Simulation summary

When TiZrO4 (010) (No. 7) (9.9 Å thick) is calculated with LDA, the calculated band-gap energy is 3.49 eV. Experiment gives bulk TiZrO4 (alloy, Pbcn) a band gap of 3.65 eV (diffuse reflectance at room temperature).
We ran r2SCAN on ZnCdMg2Te2O2 (No. 6) (remark: doubtful: the gap is so narrow that the bands may be crossed or inverted) and found that its calculated band-gap energy is 0.04 eV.
We ran PBE on wurtzite AlSb (10-10) (15.2 Å thick) and found that its calculated band-gap energy is 0.98 eV. As measured, bulk AlSb (zincblende, F-43m) has a band gap of 1.62 eV.
When anti-Ruddlesden-Popper Ca4Sb2O (I4/mmm) is calculated with PBE, the calculated band-gap energy is 0.91 eV.
When MoZrTe4 (No. 11) is calculated with HSE03, the calculated band-gap energy is 0.00 eV.
We ran LDA on a 2D sheet of GaInSSe (No. 160) (3 monolayers) and found that its calculated band-gap energy is 0.86 eV.
When β-Si3N4 (0001) (No. 176) (5.8 Å thick) is calculated with HSE06@PBE, the calculated band-gap energy is 3.68 eV. Experiment gives bulk Si3N4 (amorphous) a band gap of 5.0 eV (298 K).
When NiPtGeSi (Pm) is calculated with r2SCAN+rVV10, the calculated band-gap energy is 0.00 eV.
When Sn4Se5S3 (No. 8) is calculated with HSE06@PBE (remark: doubtful: the step to a band edge, which was taken from another method's bands, may not hold here), the calculated band-gap energy is 1.28 eV.
We ran GW (G₀W₀@PBE) on Al3ScN4 (No. 215) and found that its calculated band-gap energy is 4.41 eV.
When AlScN2 (11-20) (No. 156) (6.7 Å thick) is calculated with PBEsol, the calculated band-gap energy is 2.27 eV.
When a 2D sheet of Sn2SeS3 (No. 164) (3 monolayers) is calculated with LDA, the calculated band-gap energy is 1.03 eV.
We ran HSE06 on ZnSiO3 (No. 161) and found that its calculated band-gap energy is 5.75 eV.
We ran r2SCAN+SOC on MoW (010) (No. 65) (8.9 Å thick) and found that its calculated band-gap energy is 0.00 eV.
When NiCoB2 (001) (No. 11) (10.7 Å thick) is calculated with PBEsol, the calculated band-gap energy is 0.00 eV.
We ran HSEsol on chalcopyrite GaCuSe2 (110) (8.0 Å thick) and found that its calculated band-gap energy is 1.96 eV. Experimentally, bulk GaCuSe2 (I-42d) has a band gap of 1.6 eV.